Simulation summary

1. orthorhombic Cu2ZnSiS2Se2 [Fmm2]: hybrid DFT (HSE06) lattice constant a 7.564 Å, lattice constant b 7.696 Å, lattice constant c 10.90 Å, density 4.633 g/cm³, mean distance to the nearest neighbour 2.257 Å, shortest distance from Zn to its first shell of neighbours 2.405 Å
2. quaternary Heusler CrFeCoGe [F-43m]: DFT (r2SCAN) lattice constant a 5.674 Å, density 8.706 g/cm³, mean distance to the nearest neighbour 2.457 Å; vs expt.: a = 5.77 Å (295 K, X-ray diffraction)
3. nitratine (nitrate of soda): DFT (PBEsol) lattice constant a 5.117 Å, lattice constant c 16.55 Å, density 2.257 g/cm³, mean distance to the nearest neighbour 1.487 Å; vs expt.: a = 5.07, c = 16.82 Å (calcite type, 298 K), density 2.261 g/cm³ (soda-niter)
4. orthorhombic PbSi7C2Ge6 [Imm2], uniaxial strain ∥ [001]: -0.8%: DFT (r2SCAN) lattice constant a 7.391 Å, lattice constant b 7.604 Å, lattice constant c 10.74 Å, density 4.749 g/cm³, mean distance to the nearest neighbour 2.195 Å, shortest distance from Si to its first shell of neighbours 1.975 Å
5. β-molybdenum diboride [R-3m], at p = 5 GPa: DFT (r2SCAN) lattice constant a 2.995 Å, lattice constant c 20.80 Å, density 7.250 g/cm³, mean distance to the nearest neighbour 1.924 Å, shortest distance from B to its first shell of neighbours 1.730 Å, longest distance from B to its first shell of neighbours 1.838 Å; vs expt.: MoB2 (R-3m) at ambient pressure: a = 3.008, c = 20.886 Å (powder, 300 K, X-ray diffraction); MoB2 (rhomb, R-3m) at ambient pressure: density 7.12 g/cm³
6. Co2Al2Si [P-3m1], +2% uniaxial strain along [0001]: DFT (r2SCAN) lattice constant a 3.845 Å, lattice constant c 5.004 Å, density 5.181 g/cm³, mean distance to the nearest neighbour 2.380 Å, shortest distance from Al to its first shell of neighbours 2.464 Å, longest distance from Al to its first shell of neighbours 2.842 Å
7. tetragonal ordered RuGe0.2Si0.8 [P4/mmm]: DFT (r2SCAN) lattice constant a 2.929 Å, lattice constant c 14.69 Å, density 9.093 g/cm³, mean distance to the nearest neighbour 2.529 Å
8. tetragonal GeSi2 [I-4m2], (001) plane strained biaxially by -2%: DFT (r2SCAN) lattice constant a 3.818 Å, lattice constant c 16.75 Å, density 3.504 g/cm³, mean distance to the nearest neighbour 2.359 Å, shortest distance from Ge to its first shell of neighbours 2.373 Å, longest distance from Ge to its first shell of neighbours 2.377 Å
9. rhombohedral ordered PbSe0.8Te0.2 [R-3m], (0001) plane strained biaxially by -1%: hybrid DFT (HSE06) lattice constant a 4.367 Å, lattice constant c 54.59 Å, density 8.175 g/cm³, mean distance to the nearest neighbour 3.095 Å, shortest distance from Pb to its first shell of neighbours 3.077 Å, longest distance from Pb to its first shell of neighbours 3.217 Å
10. rhombohedral SrNiF6 [R-3m], (11-20) plane strained biaxially by -4.5%: DFT (r2SCAN) lattice constant a 6.949 Å, lattice constant c 6.327 Å, density 4.701 g/cm³, mean distance to the nearest neighbour 1.852 Å, shortest distance from Ni to its first shell of neighbours 1.756 Å, longest distance from Ni to its first shell of neighbours 1.766 Å; vs expt.: unstrained SrNiF6 (R-3m): a = 7.074, c = 6.656 Å (diffraction)
11. tetragonal Ti3Mo2Pt [P4/mmm], at p = 4 GPa: DFT (r2SCAN) lattice constant a 3.154 Å, lattice constant c 9.253 Å, density 9.573 g/cm³, mean distance to the nearest neighbour 2.698 Å, shortest distance from Ti to its first shell of neighbours 2.685 Å, longest distance from Ti to its first shell of neighbours 3.154 Å
12. lonsdaleite elemental silicon: DFT (r2SCAN) lattice constant a 3.829 Å, lattice constant c 6.336 Å, density 2.319 g/cm³, mean distance to the nearest neighbour 2.351 Å, mean distance from Si to its 4 nearest neighbours 2.355 Å; vs expt.: a = 3.8, c = 6.28 Å (δ, hP4, metastable, decompressed from β-Si); Si (phase not stated): density 2.33 g/cm³ (p+ diffused layer)
13. rhombohedral ScInAl2N4 [R-3m], (0001) plane strained biaxially by -3.6%: DFT (r2SCAN) lattice constant a 2.947 Å, lattice constant c 30.46 Å, density 5.865 g/cm³, mean distance to the nearest neighbour 2.081 Å, shortest distance from In to its first shell of neighbours 2.253 Å, longest distance from In to its first shell of neighbours 2.253 Å
14. tetragonal germanium disulphide (GeS2) [P42/nmc]: r2SCAN+D3(BJ) lattice constant a 3.472 Å, lattice constant c 10.99 Å, density 3.426 g/cm³, mean distance to the nearest neighbour 2.233 Å; vs expt.: a = 3.469, c = 10.975 Å (powder, Rietveld refinement); GeS2 (orthorhombic, Fdd2): density 2.94 g/cm³ (287 K)
15. monoclinic Lu2Pt2Ga [C2/m]: DFT (r2SCAN) lattice constant a 7.032 Å, lattice constant b 8.229 Å, lattice constant c 4.286 Å, density 13.68 g/cm³, mean distance to the nearest neighbour 2.705 Å, mean distance from Ga to its 4 nearest neighbours 2.590 Å
16. tetragonal SrRu2GeAs [I4mm]: DFT (r2SCAN) lattice constant a 4.254 Å, lattice constant c 10.62 Å, density 7.555 g/cm³, mean distance to the nearest neighbour 2.608 Å, mean distance from As to its 4 nearest neighbours 2.419 Å